| Formula | Symmetry | Case | Theory | Remark | Result | expt. |
|---|---|---|---|---|---|---|
| Heusler Ni₂MnIn(110) | - | 8.6 Å film | PBE | - | E_vac − EF 4.46 eV | - |
| Y₂ScInN₄(112̄0) | #166 | 8.3 Å film | PBEsol | - | ionization energy 3.11 eV | - |
| YScTa₂O₈ | #3 | neutral yttrium-on-tantalum antisite defect (site 2 of 2), 24-atom cell | PBEsol | - | average outward relaxation of the first-neighbor shell around the defect 0.196 angstrom; displacement d_max of the most displaced host atom 0.321 angstrom | - |
| Al₂CS(112̄0) | #160 | 3.5 Å film | PBE | - | electron affinity 3.05 eV | - |
| scandium niobate | #88 | - | PBE | - | average volume per atom 11.2 A^3/atom | - |
| TaReSi₄(110) | #12 | 9.0 Å film | vdW-DF2 | - | E_vac − EF 4.89 eV | - |
| In2GaSeS3 | P3m1 | - | rev-vdW-DF2 | - | average volume per atom 25.2 A^3/atom | - |
| Ga2GeTe | R3m | (11-20) surface, 4.2 Å film | r²SCAN+D3(BJ) | - | ionization energy 5.22 eV | - |
| bismuth tellurochloride | #186 | two-dimensional (2D) nanosheet, 2 layers | HSE06@PBE | doubtful | ionization energy 7.17 eV | - |
| Nb4V2C3N3 | C2/m | (100) surface, 9.1 Å film | PBEsol | - | γ_surf 2.54 J/m^2 | - |
| Sb₂Ge₃O₉ | - | two-dimensional (2D) nanosheet | HSE06@PBE | - | electron affinity 1.78 eV | - |
| Y3Sc3FeSbP | Pm | - | PBEsol | - | formation energy per atom -0.68 eV/atom | - |
| KRbLa2Sn4O12 | I4/mmm | - | PBE | doubtful | calculated band gap Eg 1.05 eV | - |
| Pt₂Ge₃(001) | #62 | 9.3 Å film | optB88-vdW | - | E_vac − EF 4.79 eV | - |
| Al₂WMo₃ | #10 | - | revTPSS | doubtful: it includes the strain energy of another functional's geometry | mixing enthalpy with respect to P2/m WMo and P2/m AlMo 19.92 meV atom⁻¹ | - |
| CuAu-ordered Ga₂PAs | - | neutral gallium-on-arsenic antisite defect, 32-atom cell | LDA | - | calculated occupied-unoccupied gap 0.000 eV | - |
| CdZnP₂S₆ | #5 | neutral phosphorus vacancy, 30-atom cell, from the pure elements | PBE+D3(BJ) | - | ΔEf 2.71 eV | - |
| ZrTiC₂ | #59 | - | PBEsol | - | a-axis lattice constant 3.265 angstrom; lattice constant b 4.881 angstrom; c-axis lattice parameter 5.655 angstrom; density 6.010 g/cm^3; average nearest-neighbour interatomic distance 2.210 angstrom; shortest interatomic distance 2.177 angstrom | - |
| Sb₃AsSe₃ | #160 | neutral selenium-on-antimony antisite defect, 28-atom cell, from the pure elements | PBEsol | - | ΔEf 0.40 eV | - |
| HgSiCSe | #160 | two-dimensional (2D) nanosheet, 2 layers | PBE+rVV10L | - | E_vac − EF 4.09 eV | - |
| Ag₃BiSe₃ | #161 | - | PBE | - | formation energy per atom -0.16 eV/atom | - |
| wurtzite indium phosphide(112̄0) | #186 | 6.3 Å film | r²SCAN | - | electron affinity 4.13 eV | InP (F-43m): electron affinity = 4.4 eV (approximate value) |
| Si₅C₂Ge₃(100) | #119 | 3.6 Å film | r²SCAN | doubtful: it includes the strain energy of another functional's geometry | γ_surf 0.85 J/m^2 | - |
| 3R-molybdenum diselenide | #160 | - | PBE+D3(BJ) | - | formation energy per atom -0.68 eV/atom | MoSe2 (P63/mmc): formation enthalpy = -234.2 kJ/mol (powder, 298.15 K, fluorine-combustion calorimetry) |
| β-indium monoselenide | - | - | LDA | - | average volume per atom 28.1 A^3/atom | - |
| GST124(101̄1) | #166 | 11.0 Å film | PBE | doubtful | mean density of states in a window of roughly ±0.2 eV centred on EF 0.237 states/eV per atom | - |
| GeBi₂Te₄ | #160 | two-dimensional (2D) nanosheet, 1 layer | HSE06 | doubtful | electron affinity 4.86 eV | - |
| Ni₃Zn₂Al | #123 | - | MACE-MPA-0 (machine-learned potential) | - | Voigt–Reuss–Hill shear modulus 41.26 GPa; polycrystalline Young's modulus (Hill) 112.9 GPa; elastic modulus C11 200.4 GPa; elastic modulus C12 96.57 GPa; elastic modulus C13 140.4 GPa; elastic modulus C33 140.5 GPa | - |
| TiSnSi₂O₈ | #71 | - | HSE06 | - | calculated largest Eg near the Fermi energy 3.506 eV; calculated occupied-unoccupied gap 3.506 eV | - |
| Rb₂CaHfSe₄(010) | #12 | 10.1 Å film | PBEsol | - | average nearest-neighbour interatomic distance 2.801 angstrom; distance between the top and bottom atomic planes of the slab 9.068 angstrom; shortest interatomic distance 2.473 angstrom | - |
| PdAsSe(110) | #198 | 8.6 Å film | r²SCAN | - | γ_surf 0.77 J/m^2 | - |
| wurtzite lithium chloride(101̄0) | - | 13.6 Å film | HSE06 | - | calculated band gap Eg 7.06 eV | bulk LiCl (rock-salt, Fm-3m): band gap = 9.5 eV (approximate) |